{"compound": "tetragonal ordered W₀.₅Mo₀.₅O₃", "space_group": "#99", "system": "substitutional nitrogen on the oxygen site (next to 1 W), 16.7% N doping", "method": "DFT-PBE", "total spin moment ms of the cell [μB]": 1, "largest local magnetic moment (spin contribution) [μB]": 0.421}
{"compound": "BaSi", "space_group": "Cmcm", "system": "(100) surface, 5.0 Å film", "method": "DFT-PBE", "avg. NN distance rNN [Å]": 2.812, "slab thickness between the outermost nuclei [Å]": 3.366, "minimum atomic pair distance r_min [Å]": 2.433}
{"compound": "Cu2ZnSnS4", "space_group": "I-4", "lab value": "a = 5.411, c = 10.831 Å (powder, XRD)", "method": "DFT-PBE", "a-axis length [Å]": 5.473, "c [Å]": 10.93}
{"compound": "chalcopyrite Ga₀.₅Al₀.₅P", "system": "(110) face, film thickness 9.6 Å", "method": "r²SCAN+D3(BJ)", "ionization energy [eV]": 5.8}
{"compound": "orthorhombic ordered Hf₀.₅Zr₀.₅O₂", "space_group": "#50", "method": "DFT-PBEsol", "formation enthalpy [eV atom⁻¹]": -3.5}
{"compound": "Li2TaNbO6", "space_group": "R-3", "system": "(11-20) surface, 7.7 Å film", "method": "DFT-PBE", "calculated direct gap Eg,dir [eV]": 2.831}
{"compound": "tetragonal Al₂As₃Ga", "space_group": "#119", "system": "(100) face, film thickness 6.0 Å", "method": "MACE-MPA-0 (machine-learned potential)", "surface formation energy [J/m^2]": 0.6}
{"compound": "monoclinic O₈ScTa₂Y", "space_group": "#3", "system": "substitutional molybdenum on the tantalum site (site 1 of 2), substitution level 1/4", "method": "DFT-PBEsol", "substitution energy E_sub [eV]": 3.8}
{"compound": "rhombohedral Ca₂IN", "space_group": "#166", "system": "(112̄0) face, film thickness 3.8 Å", "method": "DFT-PBE", "remark": "doubtful: it includes the strain energy of another functional's geometry", "surface formation energy [J/m^2]": 0.3}
{"compound": "CsKPtCl3Br3", "space_group": "R3m", "system": "(11-20) surface, 3.7 Å film", "method": "r²SCAN+D3(BJ)-ATM", "ionization energy [eV]": 6.8}
{"compound": "Mg2SnSiN4", "space_group": "Pc", "system": "neutral Mg interstitial, 32-atom cell, from the pure elements", "method": "PET-OMat-S (machine-learned potential)", "formation energy E_f [eV]": 3.2}
{"compound": "triclinic ordered In₀.₂₅Ga₀.₇₅N", "space_group": "#1", "lab value": "In0.25Ga0.75N (alloy, P63mc): band gap 2.55 eV (film, 105 nm, 295 K, optical transmission)", "method": "HSE03", "calculated bandgap energy [eV]": 2.0}
{"compound": "rhombohedral AlGaO₃", "space_group": "#161", "system": "(112̄0) face, film thickness 4.9 Å", "method": "PBE+D3", "remark": "doubtful: it includes the strain energy of another functional's geometry", "surface formation energy [J/m^2]": 2.0}
{"compound": "tetragonal ordered Cs₀.₅K₀.₅HF₂", "space_group": "#97", "system": "(100) face, film thickness 11.9 Å", "method": "HSE06@PBE", "remark": "doubtful: the cells may differ in a second way, such as a distortion that only some of them made, so their differences needn't come from the stated change", "calculated bandgap energy [eV]": 8.4}
{"compound": "tetragonal MoO₅P", "space_group": "#85", "system": "substitutional silicon on the phosphorus site, substitution level 1/4", "method": "DFT (r2SCAN)", "remark": "doubtful: it includes the strain energy of another functional's geometry", "substitution energy E_sub [eV]": -1.0}
{"compound": "Rb2CO3", "space_group": "P63/mcm", "lab value": "Rb2CO3 (P21/c): formation enthalpy -273.22 kcal/mol (298 K)", "method": "revPBE", "remark": "doubtful: it includes the strain energy of another functional's geometry", "formation enthalpy [eV atom⁻¹]": -1.6}
{"compound": "PtAuSn4", "space_group": "R-3m", "system": "Bi substituting for Sn (10-fold site), 1 in 16", "method": "RPBE", "DOS near EF (about ±0.4 eV) [states/eV per atom]": 0.484}
{"compound": "trigonal Se₄Te₂Zr₃", "space_group": "#156", "method": "DFT (LDA)", "DOS near EF (about ±0.4 eV) [states/eV per atom]": 0.213}
{"compound": "tetragonal HfO₆SnSr₂", "space_group": "#87", "system": "(100) face, film thickness 8.5 Å", "method": "DFT-PBEsol", "CBM depth below vacuum [eV]": 3.5}
{"compound": "AgIn", "system": "film with its surfaces parallel to the (100) planes, ~7 Å thick, indexed on the ordered crystal's axes", "method": "DFT-PBE", "DOS near EF (about ±0.2 eV) [states/eV per atom]": 0.428}
{"compound": "monoclinic ordered MoSe₀.₅Te₁.₅", "space_group": "#11", "system": "atomically thin sheet, 1-layer slab", "method": "DFT (LDA)", "remark": "doubtful", "CBM depth below vacuum [eV]": 4.0}
{"compound": "tetragonal CGe₂O₂", "space_group": "#119", "system": "atomically thin sheet, 1-layer slab", "method": "PBE0@PBE", "calculated bandgap energy [eV]": 3.9}
{"compound": "triclinic As₃H₂NaO₉", "space_group": "#2", "system": "neutral vacant arsenic site (site 1 of 3), 30 atoms per supercell", "method": "DFT (r2SCAN)", "total spin moment ms of the cell [μB]": 3, "largest local magnetic moment (spin contribution) [μB]": 0.871}
{"compound": "rhombohedral AlBi₂O₆Sc", "space_group": "#146", "system": "substitutional tin on the bismuth site (site 1 of 2), substitution level 1/6", "method": "r²SCAN+rVV10", "remark": "doubtful", "total spin moment ms of the cell [μB]": 1}
{"compound": "monoclinic As₄Fe₃Li₄MnO₁₆", "space_group": "#6", "method": "PBE+U", "remark": "not the ground state", "largest local magnetic moment (spin contribution) [μB]": 4.694}
{"compound": "triclinic ordered Cd₀.₇₅Zn₀.₂₅S", "space_group": "#1", "system": "neutral cadmium antisite on the zinc site, 32 atoms per supercell", "method": "HSE06@PBE", "calculated largest energy gap near the Fermi level [eV]": 2.319, "calculated ε(lowest unoccupied) − ε(highest occupied) [eV]": 2.319}
{"compound": "monoclinic MoS₃Se₃W₂", "space_group": "#8", "system": "atomically thin sheet, 2L", "method": "rev-vdW-DF2", "me* [m0]": 0.80}
{"compound": "monoclinic ordered HgIn₁.₅Ga₀.₅Se₄", "space_group": "#5", "method": "DFT-PBEsol", "hole eff. mass (directional harmonic avg.) [m0]": 0.172, "ΔE_mix vs. I4̄ HgIn₂Se₄ and I4̄ HgGa₂Se₄ [meV per atom]": 3.167}
{"compound": "triclinic Al₂Ga₃InP₆", "space_group": "#1", "system": "neutral vacant phosphorus site (site 6 of 6), 24 atoms per supercell", "method": "DFT-PBE", "mean radial shift ⟨Δr⟩ of the defect's first neighbours (negative if inward) [Å]": -0.070, "largest displacement of a host atom [Å]": 0.229}
{"compound": "rhombohedral ordered In₀.₂Ga₀.₈P₀.₆As₀.₄", "space_group": "#160", "method": "DFT-PBE", "formation enthalpy [eV atom⁻¹]": -0.3}
{"compound": "2H-stannic sulfide", "system": "atomically thin sheet, 3L", "method": "PBE+D3", "me* [m0]": 0.38}
{"compound": "AgCu2Al3", "space_group": "P2/m", "method": "DFT-PBEsol", "DOS near EF (about ±0.4 eV) [states/eV per atom]": 0.318}